Volume, by material and method

CuC2S2O6F6 (P-1). Measurements give 13.02 Å³/atom (diffraction). Calculations give 12.79 Å³/atom with rVV10, 12.59 Å³/atom with rev-vdW-DF2, 12.72 Å³/atom with SevenNet-0+D3(BJ) (machine-learned potential), 13.62 Å³/atom with MACE-MPA-0+D3(BJ) (machine-learned potential) and 12.22 Å³/atom with r2SCAN+rVV10.

TlBS3 (P21/c). Experiment gives 21.44 Å³/atom (diffraction). Calculations give 23.4 Å³/atom with DFT (PBE), 21.12 Å³/atom with r2SCAN+rVV10, 22.07 Å³/atom with r2SCAN meta-GGA, 20.73 Å³/atom with DFT (PBEsol) and 23.18 Å³/atom with PET-OMat-S (machine-learned potential).

Ca4Ir8P7 (P21/m). Measurements give 16.81 Å³/atom (diffraction). Calculations give 16.84 Å³/atom with r2SCAN meta-GGA.

CoAsS (Pca21). Experiment gives 14.49 Å³/atom (diffraction) and 14.51 Å³/atom (diffraction). Calculations give 13.61 Å³/atom with DFT-LDA, 14.33 Å³/atom with r2SCAN meta-GGA, 14.21 Å³/atom with HSE06 hybrid DFT, 13.87 Å³/atom with DFT (PBEsol) and 14.49 Å³/atom with DFT (PBE).

α-MnSO4. Experiment gives 12.09 Å³/atom (diffraction). Calculations give 12.01 Å³/atom with r2SCANh, 12.05 Å³/atom with r2SCAN meta-GGA, 12.6 Å³/atom with DFT (PBE), 12.32 Å³/atom with HSE06 hybrid DFT and 12.3 Å³/atom with PBE0.

WTe2Cl6 (P-1). In the lab it is 28.14 Å³/atom (diffraction). Calculations give 27.74 Å³/atom with r2SCAN+U+rVV10.

K7Ta(SO4)6 (R-3). In the lab it is 15.80 Å³/atom (diffraction). Calculations give 16.33 Å³/atom with r2SCAN meta-GGA.

KBC2NH9 (P21/c). In the lab it is 10.19 Å³/atom (173 K, diffraction). Calculations give 9.54 Å³/atom with HSE06+D3 and 9.48 Å³/atom with r2SCAN+rVV10.